DFT results

Measurements on undoped ZrO2 (P21/c) find a band gap of 5.5 eV.
Task: estimate the HSE06@PBE result for N substituting for O (N$_{\mathrm{O}}$) (4-fold site) in monoclinic zirconium(IV) oxide (P2$_1$/c) (1 out of 16).
Answer: calculated widest gap near the Fermi level 3.095 eV, calculated gap between filled and empty levels 1.869 eV, net spin moment of the cell 1 μB and largest spin moment on one atom 0.226 μB

Q: What does GGA-PBEsol give for a neutral Ge vacancy in GeSi2N4 (Cc) (28-atom cell)?
A: The calculated widest gap near the Fermi level is 2.797 eV and the calculated gap between filled and empty levels is 0.000 eV.

Task: estimate the HSE06@PBE result for HfZrO$_4$ (hafnium zirconate) (Pmn2$_1$).
Answer: calculated widest gap near the Fermi level 5.716 eV and calculated gap between filled and empty levels 5.716 eV

Q: What does HSE03 give for Zn$_2$Ca$_3$BaN$_4$ (Amm2)?
A: The calculated widest gap near the Fermi level is 1.052 eV and the calculated gap between filled and empty levels is 1.052 eV.

In experiments on Zn0.5Mg0.5Ga2O4 (alloy, spinel, Fd-3m), the band gap is 4.75 eV (single crystal).
Q: What does HSE06@PBE give for Ga$_4$ZnMgO$_8$ (F-43m)?
A: The calculated widest gap near the Fermi level is 4.616 eV and the calculated gap between filled and empty levels is 4.616 eV.

Task: estimate the HSE06@PBE result for a neutral In antisite on the Al site (In$_{\mathrm{Al}}$) in Al$_3$Ga$_2$InP$_6$ (P31m) (simulation box of 36 atoms).
Answer: calculated widest gap near the Fermi level 2.407 eV and calculated gap between filled and empty levels 2.407 eV

Q: What does HSE06@PBE give for a neutral vacant Se site (Va$_{\mathrm{Se}}$) (next to 2 Bi and 1 Sb) in a sheet of BiSbSe$_2$Te (simulation box of 20 atoms)?
A: The calculated widest gap near the Fermi level is 0.645 eV and the calculated gap between filled and empty levels is 0.645 eV.

Q: What does GGA-PBE give for Sb substituting for Mg (site 2 of 2) in Mg4GeSiO8 (P3m1) (1 in 8)?
A: The calculated widest gap near the Fermi level is 1.538 eV and the calculated gap between filled and empty levels is 0.000 eV.

Q: What does r²SCAN give for neutral Cu in an interstitial position (Cu$_{\mathrm{i}}$) in GeBiSbS$_4$ (R3m) (simulation box of 28 atoms)?
A: The calculated widest gap near the Fermi level is 0.394 eV and the calculated gap between filled and empty levels is 0.000 eV.

As measured, HfO2 (phase not stated) has a band gap of 5.5 eV (bulk).
Q: What does HSE06@PBE give for tetragonal hafnium(IV) oxide?
A: The calculated widest gap near the Fermi level is 6.442 eV and the calculated gap between filled and empty levels is 6.442 eV.

Task: estimate the r²SCAN result for In substituting for Mg (In$_{\mathrm{Mg}}$) (site 2 of 2) in CdMg$_3$F$_8$ (Cmcm) (1 out of 6).
Answer: calculated widest gap near the Fermi level 4.642 eV and calculated gap between filled and empty levels 0.000 eV

Q: What does HSE give for C substituting for N in a sheet of BN (1 in 16)?
A: The calculated widest gap near the Fermi level is 3.020 eV, the calculated gap between filled and empty levels is 2.303 eV, the net spin moment of the cell is 1 μB and the largest spin moment on one atom is 0.252 μB.